{"formula": "hexagonal Li₂AuAgSn₂", "sg": "P-6m2", "case": "under biaxial strain of +2% in the (0001) plane, other dimensions fixed", "xc": "rSCAN", "electronic density of states near the Fermi level (within about 0.2 eV) [states/eV per atom]": 0.264}
{"formula": "monoclinic Nb₂W₅", "sg": "C2/m", "xc": "PBE", "electronic density of states near the Fermi level (within about 0.2 eV) [states/eV per atom]": 0.422}
{"formula": "orthorhombic Ag₃Zn₃Ga₂", "sg": "Pmm2", "xc": "r2SCAN+SOC", "electronic density of states near the Fermi level (within about 0.2 eV) [states/eV per atom]": 0.204}
{"formula": "orthorhombic Si₂CGe", "sg": "Pmn2₁", "xc": "TPSS", "electronic density of states near the Fermi level (within about 0.2 eV) [states/eV per atom]": 0.122}
{"formula": "tetragonal MnFePt₆", "sg": "P4/mmm", "xc": "WC", "electronic density of states near the Fermi level (within about 0.2 eV) [states/eV per atom]": 0.810, "spin polarization around the Fermi energy [%]": 4.49, "maximum spin magnetic moment on a single atom [μB]": 3.969}
{"formula": "orthorhombic NbWCN", "sg": "Pmm2", "xc": "r2SCAN", "electronic density of states near the Fermi level (within about 0.2 eV) [states/eV per atom]": 0.103}
{"formula": "Ta2NbMoC4", "sg": "C2/m", "case": "+1.5% biaxial strain in the (100) plane, other dimensions held", "xc": "PBEsol", "electronic density of states near the Fermi level (within about 0.2 eV) [states/eV per atom]": 0.321, "elastic strain energy [meV per atom]": 10.53, "average in-plane stress (tensile positive) [GPa]": 11.02}
{"formula": "orthorhombic CoMnAs₂", "sg": "Pmn2₁", "case": "16 GPa", "xc": "PBE", "electronic density of states near the Fermi level (within about 0.2 eV) [states/eV per atom]": 0.725, "spin polarization around the Fermi energy [%]": -55.74, "maximum spin magnetic moment on a single atom [μB]": 0.950}
{"formula": "rhombohedral Hf₃Zr₂N₅", "sg": "R-3m", "case": "(0001) biaxial strain, ε = +2%", "xc": "PBE", "electronic density of states near the Fermi level (within about 0.2 eV) [states/eV per atom]": 0.328, "average in-plane stress (tensile positive) [GPa]": 8.440}
{"formula": "hexagonal hafnium diselenide", "sg": "P6₃/mmc", "xc": "PBE+D3(BJ)", "remark": "doubtful", "electronic density of states near the Fermi level (within about 0.2 eV) [states/eV per atom]": 0.153}
{"formula": "Pd2Au3Cu2Si3", "sg": "P2/m", "case": "+1.6% uniaxial strain along [010]", "xc": "PBEsol", "remark": "doubtful: the k-mesh, or the interpolation on it, may be too coarse", "electronic density of states near the Fermi level (within about 0.2 eV) [states/eV per atom]": 0.322}
{"formula": "ReSSe", "case": "2D form, with the lattice vectors of WSSe", "xc": "r2SCAN", "electronic density of states near the Fermi level (within about 0.2 eV) [states/eV per atom]": 1.300}
{"formula": "Ti", "sg": "Im-3m", "xc": "r2SCAN", "electronic density of states near the Fermi level (within about 0.2 eV) [states/eV per atom]": 2.225, "average band velocity magnitude at EF [10⁵ m/s]": 3.005, "E − E_hcp [meV per atom]": 138.0}
{"formula": "orthorhombic VGeSi", "sg": "F222", "case": "with the lattice vectors of TiGeSi", "xc": "PBE", "electronic density of states near the Fermi level (within about 0.2 eV) [states/eV per atom]": 0.749}
{"formula": "Fe2P-type Mn2P", "sg": "P-62m", "case": "on the lattice of Ru2P", "experiment": "unstrained Mn2P (hexagonal, P-62m): ordered moment 0.02 μB (for Mn, 4.2 K, Mn I site)", "xc": "WC", "electronic density of states near the Fermi level (within about 0.2 eV) [states/eV per atom]": 0.950, "spin polarization around the Fermi energy [%]": -23.51, "maximum spin magnetic moment on a single atom [μB]": 2.902}
{"formula": "orthorhombic Hg₃Sb", "sg": "Pmmm", "xc": "PBE+D3(BJ)", "electronic density of states near the Fermi level (within about 0.2 eV) [states/eV per atom]": 0.426, "average band velocity magnitude at EF [10⁵ m/s]": 9.110}
{"formula": "tetragonal TiTaO₄", "sg": "P-4m2", "case": "12 GPa", "xc": "RPBE", "electronic density of states near the Fermi level (within about 0.2 eV) [states/eV per atom]": 0.686, "spin polarization around the Fermi energy [%]": 85.21, "maximum spin magnetic moment on a single atom [μB]": 0.564}
{"formula": "tetragonal Hf₂Ge₂PI", "sg": "P4mm", "xc": "PBE", "remark": "doubtful", "electronic density of states near the Fermi level (within about 0.2 eV) [states/eV per atom]": 0.157}
{"formula": "RuNbN2", "sg": "P4/mmm", "case": "at 6 GPa", "xc": "PBE", "electronic density of states near the Fermi level (within about 0.2 eV) [states/eV per atom]": 0.514, "average band velocity magnitude at EF [10⁵ m/s]": 4.094}
{"formula": "tetragonal Sc₂MnS₄Cl₂", "sg": "I4/mmm", "case": "sheared by +1.5% between the [110] and [001] axes", "xc": "r2SCAN+rVV10", "electronic density of states near the Fermi level (within about 0.2 eV) [states/eV per atom]": 0.571, "maximum spin magnetic moment on a single atom [μB]": 3.655}
{"formula": "Ga4Sb3P", "sg": "P-43m", "xc": "PBEsol", "electronic density of states near the Fermi level (within about 0.2 eV) [states/eV per atom]": 0.035}
{"formula": "VWS2Se2", "sg": "P3m1", "xc": "MS2", "electronic density of states near the Fermi level (within about 0.2 eV) [states/eV per atom]": 0.128, "spin polarization around the Fermi energy [%]": -48.27, "maximum spin magnetic moment on a single atom [μB]": 0.907}
{"formula": "rock-salt LaP", "sg": "Fm-3m", "case": "-3% biaxial strain in the (001) plane", "xc": "PBEsol", "remark": "doubtful", "electronic density of states near the Fermi level (within about 0.2 eV) [states/eV per atom]": 0.131}
{"formula": "Ca3NbCAs2", "sg": "P-6m2", "xc": "PW91", "electronic density of states near the Fermi level (within about 0.2 eV) [states/eV per atom]": 0.600}
{"formula": "rhombohedral SrFe₂ZrO₆", "sg": "R32", "xc": "PBEsol", "electronic density of states near the Fermi level (within about 0.2 eV) [states/eV per atom]": 0.415, "spin polarization around the Fermi energy [%]": -78.21, "maximum spin magnetic moment on a single atom [μB]": 2.426}
{"formula": "tetragonal HfWO₄", "sg": "P4/mmm", "case": "uniaxial strain ε = +0.75% along [001]", "xc": "PBE", "electronic density of states near the Fermi level (within about 0.2 eV) [states/eV per atom]": 0.737}
{"formula": "Hf3Ru3BiAsP", "sg": "P-6", "case": "at 2.5 GPa", "xc": "PBEsol", "electronic density of states near the Fermi level (within about 0.2 eV) [states/eV per atom]": 0.448}
{"formula": "tetragonal diplatinum silicide", "sg": "I4/mmm", "xc": "PBEsol", "electronic density of states near the Fermi level (within about 0.2 eV) [states/eV per atom]": 0.249, "average band velocity magnitude at EF [10⁵ m/s]": 10.55}
{"formula": "WC-type niobium mononitride", "sg": "P-6m2", "case": "3 GPa", "experiment": "NbN (Fm-3m): plasma energy 7.17 eV (film, 295 K, Drude-Lorentz fit to published optical spectra)", "xc": "AM05", "electronic density of states near the Fermi level (within about 0.2 eV) [states/eV per atom]": 0.119, "direction-averaged ωp [eV]": 1.689, "orientationally averaged ρλ figure of merit [10⁻¹⁶ Ω m²]": 56.22, "basal-plane ρλ [10⁻¹⁶ Ω m²]": 50.89, "ρ0λ along c [10⁻¹⁶ Ω m²]": 71.11}
{"formula": "tetragonal Hf₂WC₃", "sg": "I4/mmm", "xc": "LDA", "electronic density of states near the Fermi level (within about 0.2 eV) [states/eV per atom]": 0.357}
{"formula": "MnSnSe3", "sg": "R3", "case": "+2% uniaxial strain along [0001]", "xc": "PBE", "electronic density of states near the Fermi level (within about 0.2 eV) [states/eV per atom]": 0.412, "spin polarization around the Fermi energy [%]": 9.85, "maximum spin magnetic moment on a single atom [μB]": 4.043, "elastic strain energy [meV per atom]": 1.059, "tension-positive uniaxial stress [GPa]": 0.763}
{"formula": "tetragonal Li₂PbSn", "sg": "P4/mmm", "case": "uniaxial strain ε = +1.5% along [110]", "xc": "rVV10", "remark": "doubtful: the k-mesh, or the interpolation on it, may be too coarse", "electronic density of states near the Fermi level (within about 0.2 eV) [states/eV per atom]": 0.401, "average band velocity magnitude at EF [10⁵ m/s]": 9.904}